## B2 ruthenium monoaluminide
PW91 results
volume: 14 Å³ per atom
measured: volume = 13.39 Å³/atom (diffraction)

## muriate of potash
PBE results
volume: 32 Å³ per atom
measured: volume = 31.15 Å³/atom (diffraction)

## N2NbTa (P-3m1, no. 164)
MACE-MPA-0 (machine-learned potential) results
volume: 11 Å³ per atom

## caesium silver bismuth chloride double perovskite (Fm-3m, no. 225), 4 GPa
PBEsol results
volume: 28 Å³ per atom
measured: Cs2AgBiCl6 (Fm-3m) at ambient pressure: volume = 31.43 Å³/atom (293 K, diffraction)

## carborundum (P63/mmc, no. 194)
PET-MAD-S 1.6 (machine-learned potential) results
volume: 8 Å³ per atom
measured: SiC (R3m): volume = 10.33 Å³/atom (diffraction)

## indium monophosphide
rSCAN results
volume: 26 Å³ per atom
measured: volume = 25.03 Å³/atom (diffraction)

## antiperovskite NSbSr3 (Pm-3m, no. 221)
LDA results
volume: 26 Å³ per atom

## cubic diamond (carbon), 5 GPa
non-SCC DFTB (tight binding) results
volume: 6 Å³ per atom
measured: C (Fd-3m) at ambient pressure: volume = 5.67 Å³/atom (diffraction)

## wurtzite AlN (P63mc), +0.5% biaxial strain in the (10-10) plane
PBE+D4 results
volume: 10 Å³ per atom
measured: unstrained AlN (P63mc): volume = 10.43 Å³/atom (diffraction)

## Heusler InLuPd2 (Fm-3m, no. 225)
PET-OMAD-S (machine-learned potential) results
volume: 18 Å³ per atom

## Sc2SN (P4/mmm)
PET-OMAD-S (machine-learned potential) results
volume: 14 Å³ per atom

## Ti2GaC MAX phase (P63/mmc)
PET-OMat-S (machine-learned potential) results
volume: 14 Å³ per atom

## fcc elemental lithium, +1.2% biaxial strain parallel to (110)
MEAM (force field) results
volume: 22 Å³ per atom
measured: unstrained Li (Fm-3m): volume = 21.35 Å³/atom (diffraction)

## TaMo (P4/nmm)
PBEsol results
volume: 16 Å³ per atom

## wurtzite CdS (P63mc)
revPBE+D3(BJ) results
volume: 25 Å³ per atom
measured: volume = 25.12 Å³/atom (diffraction)

## body-centered cubic vanadium metal, 12 GPa
MEAM (force field) results
volume: 13 Å³ per atom
measured: V (Im-3m) at ambient pressure: volume = 13.78 Å³/atom (diffraction)

## C3Si2Ti (P3m1, no. 156), +0.75% biaxial strain parallel to (0001)
PET-OMat-S (machine-learned potential) results
volume: 12 Å³ per atom

## D022-Ga3Ti
PBE results
volume: 16 Å³ per atom
measured: volume = 15.75 Å³/atom (diffraction)

## Ba2N2Zn (I4/mmm, no. 139)
PBEsol results
volume: 22 Å³ per atom
measured: volume = 22.51 Å³/atom (diffraction)

## AlInPSb (P3m1, no. 156)
PBE results
volume: 28 Å³ per atom

## Ta3NbP4 (C2)
PET-OMAD-S (machine-learned potential) results
volume: 15 Å³ per atom

## AlB4Hf (Pmmm, no. 47)
LDA results
volume: 9 Å³ per atom

## C2SiW (P-4m2, no. 115)
PET-OMAD-S (machine-learned potential) results
volume: 12 Å³ per atom

## GaAl2N3 (I-4m2)
PET-MAD-S 1.6 (machine-learned potential) results
volume: 11 Å³ per atom